Calculated properties

SnAuLi2 (F-43m, cubic), pressurized to 4.5 GPa | DFT (PBEsol) | cell volume per atom 16 A^3/atom [measured: SnAuLi2 (F-43m) at ambient pressure: volume = 16.68 Å³/atom (diffraction)]
ordered In0.5Ga0.5As0.75Sb0.25 (P3m1, trigonal) | vdW-DF-cx | cell volume per atom 28 A^3/atom
GaAl5N5P (P3m1) | DFT (PBE) | cell volume per atom 12 A^3/atom
ordered Ga0.6Al0.4Sb (R3m, rhombohedral) | SevenNet-0 (machine-learned potential) | cell volume per atom 30 A^3/atom
CdNaSb (Pnma, orthorhombic), (100)-plane biaxial strain: -1.2% | SevenNet-0 (machine-learned potential) | cell volume per atom 28 A^3/atom
Ga2SrH2 (P-3m1, trigonal) | PET-OMat-S (machine-learned potential) | cell volume per atom 16 A^3/atom [measured: volume = 15.71 Å³/atom (diffraction)]
AuCu3-type Sn3Th | DFT (PBEsol) | cell volume per atom 26 A^3/atom [measured: volume = 26.31 Å³/atom (diffraction)]
Ga2AlP2As (P3m1), at 4 GPa | SCAN | cell volume per atom 20 A^3/atom
FeCrNa2F6 (C2/m, monoclinic) | DFT (PBE) | cell volume per atom 12 A^3/atom
ThB6 (Pm-3m) | MACE-MPA-0 (machine-learned potential) | cell volume per atom 10 A^3/atom [measured: volume = 9.80 Å³/atom (diffraction)]
PtPdEuAs2 (P4/nmm, tetragonal), (001)-plane biaxial strain: -3% | DFT (PBE) | cell volume per atom 20 A^3/atom
ordered CuIn0.75Al0.25O2 (C2/m, monoclinic) | DFT-LDA | cell volume per atom 13 A^3/atom
Nb3Hf5N8 (P2/m, monoclinic), -1% [100] uniaxial strain | DFT (PBE) | cell volume per atom 11 A^3/atom
ordered Hf0.75Ti0.25N (Pmm2, orthorhombic), -1.5% [001] uniaxial strain | DFT (r2SCAN) | cell volume per atom 11 A^3/atom
Cu4ScY3 (Im-3m, cubic), (001)-plane biaxial strain: -1.5% | DFT (r2SCAN) | cell volume per atom 20 A^3/atom
Mo2Hf2CN3 (R-3m, rhombohedral) | DFT (PBEsol) | cell volume per atom 11 A^3/atom
GaHg2AgY4 (R-3m, rhombohedral) | DFT (r2SCAN) | cell volume per atom 24 A^3/atom
TiPbO2S (P4/mmm, tetragonal) | DFT (PBE) | cell volume per atom 16 A^3/atom
ordered Ge0.5Si2.5N4 (R-3m, rhombohedral) | MACE-MPA-0+D3(BJ) (machine-learned potential) | cell volume per atom 9 A^3/atom
ScTaSbP (P-6m2), -2.4% uniaxial strain along [1-100] | DFT (PBEsol) | cell volume per atom 19 A^3/atom
ordered Cd0.6Hg0.4Te (R3m, rhombohedral) | Stillinger-Weber (force field) | cell volume per atom 34 A^3/atom
NiCo4Si10 (R-3m, rhombohedral) | GFN1-xTB (tight binding) | cell volume per atom 14 A^3/atom
Ti3MgSr4O10 (I-4m2, tetragonal) | CHGNet 0.3.0 (machine-learned potential) | cell volume per atom 14 A^3/atom
NiPt3Fe2 (P2/m, monoclinic) | DFT (PBE) | cell volume per atom 14 A^3/atom